First-principles data

When TaPd (P4/nmm) is calculated with r2SCAN meta-GGA, the average linear thermal expansion coefficient at 300 K is 7.3 ×10⁻⁶ K⁻¹, the mean CLTE, 300 K to 1000 K is 7.5 ×10⁻⁶ K⁻¹, the full-QHA average linear expansion coefficient α at 300 K is 7.6 ×10⁻⁶ K⁻¹, the mean Gruneisen coefficient γ(300 K) is 1.93, the thermal pressure coefficient at 300 K is 4.7 MPa/K and the volumetric expansion from zero-point vibrations relative to the static lattice is 0.23 % of volume.

We ran r2SCAN meta-GGA on LaPdIn (P-62m) and found that its average linear thermal expansion coefficient at 300 K is 14.4 ×10⁻⁶ K⁻¹, its mean CLTE, 300 K to 1000 K is 14.7 ×10⁻⁶ K⁻¹, its full-QHA average linear expansion coefficient α at 300 K is 15.5 ×10⁻⁶ K⁻¹, its thermal expansivity due to electrons is 0.1 ×10⁻⁶ K⁻¹, its mean Gruneisen coefficient γ(300 K) is 2.00 and its thermal pressure coefficient at 300 K is 3.4 MPa/K.

We ran r2SCAN+rVV10 on wurtzite MgSe and found that its average linear thermal expansion coefficient at 300 K is 5.3 ×10⁻⁶ K⁻¹, its mean CLTE, 300 K to 1000 K is 6.1 ×10⁻⁶ K⁻¹, its full-QHA average linear expansion coefficient α at 300 K is 5.5 ×10⁻⁶ K⁻¹, its mean Gruneisen coefficient γ(300 K) is 0.55, its thermal pressure coefficient at 300 K is 0.80 MPa/K and its volumetric expansion from zero-point vibrations relative to the static lattice is 0.49 % of volume.

We ran r2SCAN+U on Ba₄Mn₃O₁₀ (Cmce) and found that its average linear thermal expansion coefficient at 300 K is 11.3 ×10⁻⁶ K⁻¹, its mean CLTE, 300 K to 1000 K is 12.5 ×10⁻⁶ K⁻¹, its full-QHA average linear expansion coefficient α at 300 K is 12.1 ×10⁻⁶ K⁻¹, its mean Gruneisen coefficient γ(300 K) is 1.54, its thermal pressure coefficient at 300 K is 3.6 MPa/K and its volumetric expansion from zero-point vibrations relative to the static lattice is 0.71 % of volume.

When Cu3Au-type ZrIr₃ is calculated with r2SCAN meta-GGA, the average linear thermal expansion coefficient at 300 K is 6.9 ×10⁻⁶ K⁻¹, the mean CLTE, 300 K to 1000 K is 7.2 ×10⁻⁶ K⁻¹, the full-QHA average linear expansion coefficient α at 300 K is 7.2 ×10⁻⁶ K⁻¹, the thermal expansivity due to electrons is 0.1 ×10⁻⁶ K⁻¹, the mean Gruneisen coefficient γ(300 K) is 2.27 and the thermal pressure coefficient at 300 K is 5.9 MPa/K.

We ran r2SCAN meta-GGA on Ca₃BN₃ (P4/mmm) and found that its average linear thermal expansion coefficient at 300 K is 12.1 ×10⁻⁶ K⁻¹, its mean CLTE, 300 K to 1000 K is 13.4 ×10⁻⁶ K⁻¹, its full-QHA average linear expansion coefficient α at 300 K is 12.8 ×10⁻⁶ K⁻¹, its mean Gruneisen coefficient γ(300 K) is 1.43, its thermal pressure coefficient at 300 K is 3.1 MPa/K and its volumetric expansion from zero-point vibrations relative to the static lattice is 0.85 % of volume.

When BaRu₂O₆ (P3̄1m) is calculated with r2SCAN meta-GGA, the average linear thermal expansion coefficient at 300 K is 4.1 ×10⁻⁶ K⁻¹, the mean CLTE, 300 K to 1000 K is 5.2 ×10⁻⁶ K⁻¹, the full-QHA average linear expansion coefficient α at 300 K is 4.2 ×10⁻⁶ K⁻¹, the mean Gruneisen coefficient γ(300 K) is 0.52, the thermal pressure coefficient at 300 K is 1.1 MPa/K and the volumetric expansion from zero-point vibrations relative to the static lattice is 0.49 % of volume.

When CuGa₂AsTe₂ (I4̄m2) is calculated with r2SCAN+rVV10, the average linear thermal expansion coefficient at 300 K is 8.0 ×10⁻⁶ K⁻¹, the mean CLTE, 300 K to 1000 K is 8.4 ×10⁻⁶ K⁻¹, the full-QHA average linear expansion coefficient α at 300 K is 8.3 ×10⁻⁶ K⁻¹, the mean Gruneisen coefficient γ(300 K) is 0.96, the thermal pressure coefficient at 300 K is 1.5 MPa/K and the volumetric expansion from zero-point vibrations relative to the static lattice is 0.38 % of volume.

When CdInPS (R3m) is calculated with r2SCAN+rVV10, the average linear thermal expansion coefficient at 300 K is 4.4 ×10⁻⁶ K⁻¹, the mean CLTE, 300 K to 1000 K is 5.1 ×10⁻⁶ K⁻¹, the full-QHA average linear expansion coefficient α at 300 K is 4.5 ×10⁻⁶ K⁻¹, the mean Gruneisen coefficient γ(300 K) is 0.58, the thermal pressure coefficient at 300 K is 0.86 MPa/K and the volumetric expansion from zero-point vibrations relative to the static lattice is 0.40 % of volume.

We ran r2SCAN meta-GGA on Nb₃Au₂ (I4/mmm) and found that its average linear thermal expansion coefficient at 300 K is 8.7 ×10⁻⁶ K⁻¹, its mean CLTE, 300 K to 1000 K is 9.0 ×10⁻⁶ K⁻¹, its full-QHA average linear expansion coefficient α at 300 K is 9.2 ×10⁻⁶ K⁻¹, its thermal expansivity due to electrons is 0.1 ×10⁻⁶ K⁻¹, its mean Gruneisen coefficient γ(300 K) is 2.10 and its thermal pressure coefficient at 300 K is 4.8 MPa/K.

When CaF2-type NiSi₂ is calculated with r2SCAN meta-GGA, the average linear thermal expansion coefficient at 300 K is 9.9 ×10⁻⁶ K⁻¹, the mean CLTE, 300 K to 1000 K is 11.1 ×10⁻⁶ K⁻¹, the full-QHA average linear expansion coefficient α at 300 K is 10.3 ×10⁻⁶ K⁻¹, the mean Gruneisen coefficient γ(300 K) is 1.72, the thermal pressure coefficient at 300 K is 4.7 MPa/K and the volumetric expansion from zero-point vibrations relative to the static lattice is 0.72 % of volume. Experimentally, it has a linear thermal expansion coefficient of 12.06 10⁻⁶/K.

When ordered ZnSe₀.₇₅S₀.₂₅ (R3m) is calculated with r2SCAN meta-GGA, the average linear thermal expansion coefficient at 300 K is 7.8 ×10⁻⁶ K⁻¹, the mean CLTE, 300 K to 1000 K is 8.3 ×10⁻⁶ K⁻¹, the full-QHA average linear expansion coefficient α at 300 K is 8.0 ×10⁻⁶ K⁻¹, the mean Gruneisen coefficient γ(300 K) is 0.88, the thermal pressure coefficient at 300 K is 1.6 MPa/K and the volumetric expansion from zero-point vibrations relative to the static lattice is 0.44 % of volume.

We ran r2SCAN meta-GGA on La₄MnOSe₆ (P6₃mc) and found that its average linear thermal expansion coefficient at 300 K is 14.1 ×10⁻⁶ K⁻¹, its mean CLTE, 300 K to 1000 K is 14.5 ×10⁻⁶ K⁻¹, its full-QHA average linear expansion coefficient α at 300 K is 15.6 ×10⁻⁶ K⁻¹, its mean Gruneisen coefficient γ(300 K) is 1.76, its thermal pressure coefficient at 300 K is 2.8 MPa/K and its volumetric expansion from zero-point vibrations relative to the static lattice is 0.38 % of volume.

When AgGaSeS (I2₁2₁2₁) is calculated with r2SCAN meta-GGA, the average linear thermal expansion coefficient at 300 K is 6.3 ×10⁻⁶ K⁻¹, the full-QHA average linear expansion coefficient α at 300 K is 6.6 ×10⁻⁶ K⁻¹, the mean Gruneisen coefficient γ(300 K) is 0.68, the thermal pressure coefficient at 300 K is 1.1 MPa/K, the volumetric expansion from zero-point vibrations relative to the static lattice is 0.43 % of volume and the 300 K volume is 23.25 Å³/atom.

When rutile GeO₂ (P4₂/mnm) is calculated with r2SCAN meta-GGA, the average linear thermal expansion coefficient at 300 K is 5.4 ×10⁻⁶ K⁻¹, the mean CLTE, 300 K to 1000 K is 7.1 ×10⁻⁶ K⁻¹, the full-QHA average linear expansion coefficient α at 300 K is 5.6 ×10⁻⁶ K⁻¹, the mean Gruneisen coefficient γ(300 K) is 1.27, the thermal pressure coefficient at 300 K is 3.8 MPa/K and the volumetric expansion from zero-point vibrations relative to the static lattice is 0.79 % of volume. Measurements on GeO2 (P42/mnm) find a linear thermal expansion coefficient of 4.51 10⁻⁶/K (tetragonal, 300 K, directional average) and a Grüneisen parameter of 1.166 (rutile, 293 K, thermal, from Hill average bulk modulus, ultrasonic pulse).

When Zr₃O (R32) is calculated with r2SCAN meta-GGA, the average linear thermal expansion coefficient at 300 K is 7.1 ×10⁻⁶ K⁻¹, the mean CLTE, 300 K to 1000 K is 8.0 ×10⁻⁶ K⁻¹, the full-QHA average linear expansion coefficient α at 300 K is 7.3 ×10⁻⁶ K⁻¹, the thermal expansivity due to electrons is 0.1 ×10⁻⁶ K⁻¹, the mean Gruneisen coefficient γ(300 K) is 1.42 and the thermal pressure coefficient at 300 K is 2.9 MPa/K.

When SrGe4O9 (P321) is calculated with r2SCAN meta-GGA, the average linear thermal expansion coefficient at 300 K is 6.1 ×10⁻⁶ K⁻¹, the mean CLTE, 300 K to 1000 K is 7.4 ×10⁻⁶ K⁻¹, the full-QHA average linear expansion coefficient α at 300 K is 6.2 ×10⁻⁶ K⁻¹, the mean Gruneisen coefficient γ(300 K) is 0.76, the thermal pressure coefficient at 300 K is 1.8 MPa/K and the volumetric expansion from zero-point vibrations relative to the static lattice is 0.64 % of volume.

When Ta₃W (Immm) is calculated with r2SCAN meta-GGA, the average linear thermal expansion coefficient at 300 K is 5.5 ×10⁻⁶ K⁻¹, the mean CLTE, 300 K to 1000 K is 5.7 ×10⁻⁶ K⁻¹, the full-QHA average linear expansion coefficient α at 300 K is 5.6 ×10⁻⁶ K⁻¹, the thermal expansivity due to electrons is 0.1 ×10⁻⁶ K⁻¹, the mean Gruneisen coefficient γ(300 K) is 1.56 and the thermal pressure coefficient at 300 K is 3.7 MPa/K.

We ran r2SCAN meta-GGA on ordered inverse spinel MgIn₂O₄ (P4₁22) and found that its average linear thermal expansion coefficient at 300 K is 6.2 ×10⁻⁶ K⁻¹, its mean CLTE, 300 K to 1000 K is 7.8 ×10⁻⁶ K⁻¹, its full-QHA average linear expansion coefficient α at 300 K is 6.4 ×10⁻⁶ K⁻¹, its mean Gruneisen coefficient γ(300 K) is 1.10, its thermal pressure coefficient at 300 K is 2.8 MPa/K and its volumetric expansion from zero-point vibrations relative to the static lattice is 0.75 % of volume.

When bcc W is calculated with r2SCAN meta-GGA, the average linear thermal expansion coefficient at 300 K is 4.2 ×10⁻⁶ K⁻¹, the mean CLTE, 300 K to 1000 K is 4.4 ×10⁻⁶ K⁻¹, the full-QHA average linear expansion coefficient α at 300 K is 4.3 ×10⁻⁶ K⁻¹, the mean Gruneisen coefficient γ(300 K) is 1.61, the thermal pressure coefficient at 300 K is 4.0 MPa/K and the volumetric expansion from zero-point vibrations relative to the static lattice is 0.16 % of volume. In the lab, it shows a linear thermal expansion coefficient of 4.5 10⁻⁶/K (α, bcc) and a Grüneisen parameter of 1.62 (bcc).

We ran r2SCAN meta-GGA on rock-salt VN (Fm-3m) and found that its average linear thermal expansion coefficient at 300 K is 4.8 ×10⁻⁶ K⁻¹, its mean CLTE, 300 K to 1000 K is 6.3 ×10⁻⁶ K⁻¹, its full-QHA average linear expansion coefficient α at 300 K is 5.0 ×10⁻⁶ K⁻¹, its thermal expansivity due to electrons is 0.1 ×10⁻⁶ K⁻¹, its mean Gruneisen coefficient γ(300 K) is 1.02 and its thermal pressure coefficient at 300 K is 3.7 MPa/K. As measured, VN (Fm-3m) has a linear thermal expansion coefficient of 8.1 10⁻⁶/K (294 to 1366 K, approximate).

We ran r2SCAN meta-GGA on orthorhombic MgSiN2 (Pna21) and found that its average linear thermal expansion coefficient at 300 K is 4.0 ×10⁻⁶ K⁻¹, its mean CLTE, 300 K to 1000 K is 5.8 ×10⁻⁶ K⁻¹, its full-QHA average linear expansion coefficient α at 300 K is 4.0 ×10⁻⁶ K⁻¹, its mean Gruneisen coefficient γ(300 K) is 0.91, its thermal pressure coefficient at 300 K is 2.1 MPa/K and its volumetric expansion from zero-point vibrations relative to the static lattice is 0.85 % of volume. In experiments on it, the linear thermal expansion coefficient is 3.82 10⁻⁶/K (polycrystal, 300 K).

When pyrochlore Lu₂Ru₂O₇ is calculated with r2SCAN meta-GGA, the average linear thermal expansion coefficient at 300 K is 8.0 ×10⁻⁶ K⁻¹, the mean CLTE, 300 K to 1000 K is 9.2 ×10⁻⁶ K⁻¹, the full-QHA average linear expansion coefficient α at 300 K is 8.4 ×10⁻⁶ K⁻¹, the mean Gruneisen coefficient γ(300 K) is 1.82, the thermal pressure coefficient at 300 K is 5.1 MPa/K and the volumetric expansion from zero-point vibrations relative to the static lattice is 0.65 % of volume.

When CaBe2N2 (I4/mcm) is calculated with r2SCAN meta-GGA, the average linear thermal expansion coefficient at 300 K is 10.6 ×10⁻⁶ K⁻¹, the full-QHA average linear expansion coefficient α at 300 K is 11.3 ×10⁻⁶ K⁻¹, the mean Gruneisen coefficient γ(300 K) is 1.27, the thermal pressure coefficient at 300 K is 3.1 MPa/K, the volumetric expansion from zero-point vibrations relative to the static lattice is 1.12 % of volume and the 300 K volume is 10.66 Å³/atom. When it is measured, the volume is 10.64 Å³/atom (diffraction).

We ran r2SCAN+rVV10 on SnS2 (R-3m) and found that its average linear thermal expansion coefficient at 300 K is 11.2 ×10⁻⁶ K⁻¹, its mean CLTE, 300 K to 1000 K is 11.8 ×10⁻⁶ K⁻¹, its full-QHA average linear expansion coefficient α at 300 K is 12.4 ×10⁻⁶ K⁻¹, its mean Gruneisen coefficient γ(300 K) is 0.50, its thermal pressure coefficient at 300 K is 0.81 MPa/K and its volumetric expansion from zero-point vibrations relative to the static lattice is 0.44 % of volume.

We ran r2SCAN meta-GGA on diamond (C) and found that its average linear thermal expansion coefficient at 300 K is 1.1 ×10⁻⁶ K⁻¹, its mean CLTE, 300 K to 1000 K is 3.2 ×10⁻⁶ K⁻¹, its full-QHA average linear expansion coefficient α at 300 K is 1.1 ×10⁻⁶ K⁻¹, its mean Gruneisen coefficient γ(300 K) is 0.81, its thermal pressure coefficient at 300 K is 1.4 MPa/K and its volumetric expansion from zero-point vibrations relative to the static lattice is 1.14 % of volume. As measured, it has a linear thermal expansion coefficient of 1 10⁻⁶/K (diamond, 298 K) and a Grüneisen parameter of 1.1 (diamond, 293 K, from expansion).

We ran r2SCAN meta-GGA on BaSr₂O₃ (P3̄m1) and found that its average linear thermal expansion coefficient at 300 K is 13.4 ×10⁻⁶ K⁻¹, its mean CLTE, 300 K to 1000 K is 14.2 ×10⁻⁶ K⁻¹, its full-QHA average linear expansion coefficient α at 300 K is 14.4 ×10⁻⁶ K⁻¹, its mean Gruneisen coefficient γ(300 K) is 1.66, its thermal pressure coefficient at 300 K is 3.4 MPa/K and its volumetric expansion from zero-point vibrations relative to the static lattice is 0.60 % of volume.

We ran r2SCAN+U on BaNi₄O₈ (R3̄m) and found that its average linear thermal expansion coefficient at 300 K is 6.0 ×10⁻⁶ K⁻¹, its mean CLTE, 300 K to 1000 K is 7.4 ×10⁻⁶ K⁻¹, its full-QHA average linear expansion coefficient α at 300 K is 6.1 ×10⁻⁶ K⁻¹, its mean Gruneisen coefficient γ(300 K) is 0.76, its thermal pressure coefficient at 300 K is 1.6 MPa/K and its volumetric expansion from zero-point vibrations relative to the static lattice is 0.67 % of volume.

When c-Si is calculated with r2SCAN meta-GGA, the average linear thermal expansion coefficient at 300 K is 2.9 ×10⁻⁶ K⁻¹, the mean CLTE, 300 K to 1000 K is 3.9 ×10⁻⁶ K⁻¹, the full-QHA average linear expansion coefficient α at 300 K is 2.9 ×10⁻⁶ K⁻¹, the mean Gruneisen coefficient γ(300 K) is 0.50, the thermal pressure coefficient at 300 K is 0.82 MPa/K and the volumetric expansion from zero-point vibrations relative to the static lattice is 0.48 % of volume. When it is measured, the linear thermal expansion coefficient is 2.6 10⁻⁶/K (300 K) and the Grüneisen parameter is 0.44 (single crystal, 300 K).

When melilite-type Sr₂MnSi₂O₇ is calculated with r2SCAN+U, the average linear thermal expansion coefficient at 300 K is 9.6 ×10⁻⁶ K⁻¹, the mean CLTE, 300 K to 1000 K is 10.9 ×10⁻⁶ K⁻¹, the full-QHA average linear expansion coefficient α at 300 K is 10.1 ×10⁻⁶ K⁻¹, the mean Gruneisen coefficient γ(300 K) is 1.23, the thermal pressure coefficient at 300 K is 2.6 MPa/K and the volumetric expansion from zero-point vibrations relative to the static lattice is 0.71 % of volume.

We ran r2SCAN meta-GGA on Cr3Si-type Mo₃Si and found that its average linear thermal expansion coefficient at 300 K is 5.8 ×10⁻⁶ K⁻¹, its mean CLTE, 300 K to 1000 K is 6.3 ×10⁻⁶ K⁻¹, its full-QHA average linear expansion coefficient α at 300 K is 5.9 ×10⁻⁶ K⁻¹, its mean Gruneisen coefficient γ(300 K) is 1.75, its thermal pressure coefficient at 300 K is 4.5 MPa/K and its volumetric expansion from zero-point vibrations relative to the static lattice is 0.33 % of volume. When Mo3Si (Pm-3n) is measured, the linear thermal expansion coefficient is 6.6 10⁻⁶/K (cubic, single crystal, 293 to 1073 K).

We ran r2SCAN+rVV10 on kawazulite (Bi₂Te₂Se) and found that its average linear thermal expansion coefficient at 300 K is 13.3 ×10⁻⁶ K⁻¹, its mean CLTE, 300 K to 1000 K is 13.4 ×10⁻⁶ K⁻¹, its full-QHA average linear expansion coefficient α at 300 K is 15.1 ×10⁻⁶ K⁻¹, its mean Gruneisen coefficient γ(300 K) is 0.88, its thermal pressure coefficient at 300 K is 1.1 MPa/K and its volumetric expansion from zero-point vibrations relative to the static lattice is 0.24 % of volume.